Calculated properties

When Sn2Te5 [C2/m] is calculated with r2SCAN+rVV10, the atomic volume is 35.0 Å3/atom. We ran DFT-r2SCAN on the (11-20) GaBaGe surface [P63/mmc] and found that its work function φ is 3.23 eV. When the (001) Nb3Ta6Te2S3 surface [P21/m] is calculated with DFT-r2SCAN, the specific surface energy is 0.50 J/m^2. When the (112) Ga2SrB2O7 surface [Cmcm] is calculated with r2SCAN+rVV10, the specific surface energy is 1.19 J/m^2. We ran DFT-r2SCAN on NaGeTaO5 [C2/c] and found that its atomic volume is 12.8 Å3/atom. Measurements on it find a volume of 12.84 Å³/atom (diffraction). When a H interstitial defect in Mg3La [Fm-3m] is calculated with DFT-r2SCAN (remark: in a cell of 8 atoms), the single-atom hydrogen binding energy in the host is 0.29 eV and the relaxation volume of one H interstitial is -0.8 Å3. When zinc aluminum telluride [I-4] is calculated with DFT-HSE06, the calculated bandgap is 2.44 eV. We ran r2SCAN+rVV10 on orthorhombic lanthanum dititanate [Cmc21] and found that its total magnetic moment per atom is 0.00 μB per atom. We ran the study of a defect (r2SCAN, against HSE06's band edges) on a H interstitial defect in ordered In1.5Ga0.5O3 [Ia-3] and found that its defect formation energy E_f (EF at midgap, most favorable chemical potentials) is -0.38 eV. We ran DFT-r2SCAN on ordered Sn0.25Ge0.75O2 [Immm] and found that its compression modulus is 234 GPa. When SnLuF7 [P21/c] is calculated with DFT-r2SCAN, the atomic volume is 14.1 Å3/atom. We ran DFT-r2SCAN on the (01-12) Zr3N2 surface [R-3c] (remark: on (01−12), O next to Zr, H to N) and found that its adsorption energy ΔE_ads of H2O dissociated into neighboring fragments, calculated with r2SCAN is -1.23 eV. We ran DFT-r2SCAN on Zr4ScSe8 [R-3m] and found that its atomic volume is 24.2 Å3/atom. When beta-Al2Ca3N4 is calculated with DFT-r2SCAN, the mass density is 3.21 g cm⁻³, the decomposition energy ΔEd (compound minus competing phases) is -10 meV per atom and the energy of cohesion is 4.96 eV atom⁻¹. In the lab, Al2Ca3N4 (monoclinic, second polymorph) shows a density of 3.166 g/cm³ (single crystal, calculated from X-ray cell). We ran r2SCAN+rVV10 on Ti3PbO7 [P21/m] and found that its self-trapped electron level depth is 0.76 eV, its EST (electron) is 0.25 eV and its depth of the self-trapped electron level on Ti is 0.76 eV. We ran RPBE on the (0001) Pt2Te3 surface [R-3m] and found that its RPBE Ead(OH) is 1.35 eV, its RPBE Ead(OOH) is 4.63 eV and its DFT-RPBE adsorption energy of OH relative to that of OOH is -3.274 eV.